| crystal | space group | system | theory | remark | result | expt. |
|---|---|---|---|---|---|---|
| orthorhombic Rh3Si4 | #62 | - | DFT-r2SCAN | - | atomic volume 14 A^3/atom | - |
| (0 0 1)-oriented beta-CaP2O6 surface | - | - | DFT-r2SCAN | - | valence band maximum below the vacuum level 8.5 eV | - |
| cubic ordered In0.25Al0.75As | #215 | cobalt replacing aluminum (CoAl) | the study of a defect (r2SCAN, along one configuration coordinate) | - | defect luminescence FWHM at room temperature 0.26 eV; HR factor of the defect 7.9 | - |
| rhombohedral V7Mo | #166 | - | DFT-r2SCAN | - | modulus of elasticity in shear 30 GPa; Young's modulus E 85 GPa | - |
| monoclinic Al2Si2O7 | #15 | phosphorus interstitial defect (P_i) | the study of a defect (r2SCAN, against HSE06's band edges) | - | formation energy of the defect with the Fermi level at mid-gap, under growth conditions that favour it 4.79 eV; ΔEf of the interstitial (EF at mid-gap, μ of the pure element) 4.79 eV | - |
| Y16Al15MoO48 | P-1 | (1-11) surface | DFT-r2SCAN | - | surface formation energy 1.6 J m-2 | - |
| orthorhombic Na3La2(BO3)3 | #38 | - | DFT-r2SCAN | - | density 4.10 g/cm3; decomposition energy (negative if stable) -2 meV/atom; cohesive energy per atom 6.10 eV/atom | - |
| cubic Cu3V4O12 | #204 | - | DFT-r2SCAN | - | modulus of elasticity in shear 127 GPa; Young's modulus E 325 GPa | - |
| NaSrBO3 | P21/c | (001) surface | DFT-r2SCAN | - | valence band maximum below the vacuum level 3.8 eV | - |
| AgCdGaTe3 | Cc | (110) surface | r2SCAN+rVV10 | - | surface formation energy 0.4 J m-2 | - |
| monoclinic AgCdAlS3 | #8 | - | r2SCAN+rVV10 | - | formation energy -0.8 eV/atom | - |
| rhombohedral CrAl15Sb12As4 | #160 | - | r2SCAN+rVV10, from the elastic constants | - | vL (polycrystal) 4.79 km s⁻¹; shear-wave speed in the polycrystal 2.54 km s⁻¹; Debye temperature θD calculated from elastic constants 277 K | - |
| Mg2HgTe3 | Cc | - | r2SCAN+rVV10 | - | density 5.18 g/cm3; decomposition energy (negative if stable) 12 meV/atom; cohesive energy per atom 2.71 eV/atom | - |
| triclinic Sr3Al3N5 | #2 | - | r2SCAN+U ΔSCF, scaled to measurement | - | predicted lowest Ce³⁺ 4f → 5d excitation energy 2.23 eV | - |
| monoclinic CuNb3O8 | #12 | - | DFT-HSE06 | - | calculated lowest direct bandgap 1.76 eV; calculated energy gap including spin-orbit interaction 1.74 eV | CuNb3O8 (P21/c): smallest direct gap = 1.45 eV (powder, optical absorption edge), band gap = 1.3 eV (300 K) |
| (2 0 -1)-oriented monoclinic LaAu2In3 surface | #12 | - | DFT-r2SCAN | perhaps lowered by a distortion | surface formation energy 0.8 J m-2 | - |
| monoclinic BaMnGaF7 | #15 | - | r2SCAN+U | - | bulk modulus K 71 GPa | - |
| orthorhombic YSbSe3 | #62 | - | r2SCAN+rVV10 | - | formation energy -1.2 eV/atom | - |
| wurtz-stannite Ag2CdGeS4 | - | - | r2SCANh | - | net magnetization 0.0 μB per atom | - |
| trigonal CaZn2F6 | #162 | - | r2SCAN+rVV10 | - | modulus of elasticity in shear 32 GPa; Young's modulus E 85 GPa | - |
| monoclinic KTlO | #12 | - | optB86b-vdW | - | atomic volume 23 A^3/atom | volume = 23.41 Å³/atom (diffraction) |
| (1 0 0)-oriented orthorhombic Sr2SiS4 surface | #62 | - | DFT-r2SCAN | - | surface formation energy 0.6 J m-2 | - |
| rhombohedral Sc2CS | #166 | - | DFT-HSE06 | - | calculated lowest direct bandgap 1.09 eV | - |
| hexagonal Ni2Si | - | - | DFT-r2SCAN | - | net magnetization 0.0 μB per atom | - |
| monoclinic BeGa2O4 | #11 | - | DFT-r2SCAN | - | density 4.49 g/cm3; decomposition energy (negative if stable) 55 meV/atom; cohesive energy per atom 5.26 eV/atom | - |
| monoclinic La4GaI5 | #12 | - | r2SCAN+rVV10 | - | atomic volume 39 A^3/atom | - |
| tetragonal BaTe2 | #140 | - | DFT-HSE06 | - | calculated lowest direct bandgap 1.95 eV | - |
| orthorhombic Sc5AsS4 | #71 | - | DFT-r2SCAN | - | Wulff shape elongation 1.02; Wulff shape flatness 1; weighted surface energy γ̄ (Wulff shape) 0.647 J m-2; ΔEf (5 nm particle) -1.903 eV/atom; ECS sphericity 0.81 | - |
| cubic Mg3Pd20P6 | #225 | - | DFT-r2SCAN | - | formation energy -0.6 eV/atom | - |
| SrMg2V2O8 | I41cd | - | DFT-r2SCAN | - | formation energy -2.9 eV/atom | - |
| tetragonal Ti2NbGe2 | #127 | compare: mixture | PBEsol against the same mixture relaxed again | - | ΔE vs. competing-phase mixture (PBEsol) 16 meV/atom | - |
| monoclinic ZrSnSe4 | #10 | - | HSEsol | - | atomic volume 26 A^3/atom | - |